Calculations on C₁₈H₁₀Cd₂N₄O₁₂ (space group C2/m) with r²SCAN+rVV10 shifted to the HSE06 gap yield a refractive index at 589 nm for light polarized along a of 1.83, a refractive index along the b axis at 589 nm of 2.44 and a refractive index at 589 nm normal to the ab plane of 2.62.
Calculations on C₁₃H₁₅N₅O₂S (space group P-1) with r²SCAN+rVV10 yield a splitting of the top two valence bands of 0.00 eV.
With r²SCAN+rVV10, we obtain for Np2 Te6 Th1 Tl3 (space group C2/m) a largest sphere-integrated spin magnetisation of 3.92 Bohr magnetons.
Calculations on ThTiSi3 (space group P63/mmc) with r²SCAN yield a ⟨ε_2^inter⟩ (800–2500 nm) of 26.
Calculations on La5 Li1 Te8 (space group I-4) with r²SCAN+rVV10 yield a minimum lithium–tellurium bond distance d_min of 3.14 Å and a minimum lanthanum–tellurium bond distance d_min of 3.21 Å.
Calculations on Pd14 Sc1 Ta1 (space group P4/mmm) with r²SCAN yield an average Bader volume per Sc atom of 9.5 Å^3, an average Bader volume per Ta atom of 12.7 Å^3 and an average Bader volume per Pd atom of 15.8 Å^3.
Calculations on Ga1 Ni1 Ru1 Ti1 (space group F-43m) with r²SCAN yield an ω_p of 3.62 eV, an rms band velocity at the Fermi level of 3.59 ×10⁵ m/s, a product of electrical resistivity ρ and carrier mean free path λ of 14.2 ×10⁻¹⁶ Ω m² and a transport spin polarization P_t of 55 %.
Calculations on Na2 O6 Os1 Ru1 (space group P2₁/c) with r²SCAN yield a minimum osmium–oxygen bond distance d_min of 1.92 Å, a minimum ruthenium–oxygen bond distance d_min of 1.95 Å and a minimum sodium–oxygen bond distance d_min of 2.28 Å.
Calculations on Cs1 Np1 Se3 Sn1 (space group P2₁/m) with r²SCAN+rVV10 yield a spin splitting between the valence band edges of 0.93 eV and an E_CBM(opposite spin) − E_CBM of 0.06 eV.
With r²SCAN+rVV10, we obtain for C₁₄H₁₆B₂FeO₄ (space group C2/m) an average Bader charge of Fe of 0.84 e, an average Bader charge of H of 0.07 e, an average Bader charge of B of 2.29 e, an average Bader charge of C of -0.08 e and an average Bader charge of O of -1.35 e.
With r²SCAN+rVV10, we obtain for P1 Se4 Sn5 (space group I4/mmm) a ΔE_f of -0.33 eV atom⁻¹.
Calculations on Co1 H6 Li2 Na1 (space group P-3m1) with r²SCAN yield a zz component of the Na electric-field-gradient tensor in its principal axis system of -3.32 ×10²¹ V/m², a (V_xx − V_yy)/V_zz at the Na site of 0.00, an unsigned quadrupole coupling constant (QCC) of Na of 8.35 MHz, a highest ν_NQR(Na) of 4.17 MHz, a zz component of the Li electric-field-gradient tensor in its principal axis system of 0.194 ×10²¹ V/m² and a (V_xx − V_yy)/V_zz at the Li site of 0.00.
With r²SCAN, we obtain for Ca2 Li1 Se4 Y1 (space group P2/m) a number of 4d electrons per yttrium atom in filled states of 1.8, a number of 4p electrons per selenium atom in filled states of 5.2 and a selenium 4p band centre (filled states only, valence band top at zero) of -1.76 eV.
With r²SCAN+rVV10, we obtain for Ac1 Cl6 Cs1 K2 (space group P2₁/c) a zz component of the Cs electric-field-gradient tensor in its principal axis system of -8.88 ×10²¹ V/m², a (V_xx − V_yy)/V_zz at the Cs site of 0.04, an unsigned quadrupole coupling constant (QCC) of Cs of 0.736 MHz, a highest ν_NQR(Cs) of 0.158 MHz, a zz component of the K electric-field-gradient tensor in its principal axis system of -1.26 ×10²¹ V/m² and a (V_xx − V_yy)/V_zz at the K site of 0.99.
With r²SCAN, we obtain for Ga1 Ir1 Ti4 (space group C2/m) an imaginary part of the interband dielectric function at 0.5 eV of 33, an imaginary part of the interband dielectric function at 0.75 eV of 39, an imaginary part of the interband dielectric function at 1 eV of 41, an imaginary part of the interband dielectric function at 1.25 eV of 38, an imaginary part of the interband dielectric function at 1.5 eV of 36 and an imaginary part of the interband dielectric function at 2 eV of 28.
With r²SCAN shifted to the HSE06 gap, we obtain for La4 N5 Pr1 (space group Immm) (remark: 4f levels left out) a theoretical optical absorption onset relative to E_g of 0.10 eV, a direct absorption edge (α = 10 μm⁻¹) of 0.98 eV, an optical absorption coefficient for vertical transitions at a wavelength of 589 nm of 20 per μm and a limiting efficiency of a 0.5-micrometre-thick solar cell based on the direct absorption spectrum of 23.3 %.
Calculations on LaScFe2Ge2C (space group Cm) with r²SCAN (remark: metallic, and in good metals electrons carry most of the heat) yield a Pugh ratio (K/G) of 1.92, a longitudinal wave velocity of 5.06 km s⁻¹, a shear-wave speed c_s of 2.80 km s⁻¹, an average sound speed v_avg of 3.12 km s⁻¹, a θ_Debye of 362 K and a lower limit of lattice thermal conductivity of 0.90 W m-1 K-1.
Calculations on B4 Ca2 Co2 Ir1 Rh2 (space group Fmmm) with r²SCAN yield an elastic shear modulus of 84.6 GPa, a Young's modulus (Y) of 220 GPa, a ν of 0.30, a crystallographic density D_x of 7.48 g/cm^3, an inverse volume compressibility of 182 GPa and an elastic anisotropy index Aᵁ of 0.25.
Calculations on LaMgIn (space group P-62m) with r²SCAN yield an absorption cross section per unit volume of a small sphere in water from 400 to 700 nm of 18 μm²/μm³ and an absorption cross section per unit volume of a small sphere in water from 700 to 1350 nm of 3.4 μm²/μm³.
With r²SCAN, we obtain for Y2Pd3AuSn4 (space group P-4m2) a number of 5s electrons per tin atom in filled states of 1.4, a DOS-weighted average of E − E_F over occupied Sn 5s states of -7.99 eV, a number of 5p electrons per tin atom in filled states of 2.9 and a DOS-weighted average of E − E_F over occupied Sn 5p states of -3.28 eV.
With r²SCAN, we obtain for B12 H12 Rb2 (space group Fm-3) an average volume per atom of 12.3 Å³/atom. As measured, it has a volume of 12.28 Å³/atom (diffraction).
Calculations on L12 Pt₃Ga (space group Pm-3m) with r²SCAN yield a density of states at the Fermi energy including spin-orbit interaction of 0.60 per eV per atom.
With r²SCAN, we obtain for Au2 La2 Zn3 (space group C2/m) a ρ × λ (worst axis) of 23.2 ×10⁻¹⁶ Ω m².
Calculations on Ir5 Rh1 Ti2 (space group Amm2) with r²SCAN yield a ΔE_f of -0.72 eV atom⁻¹.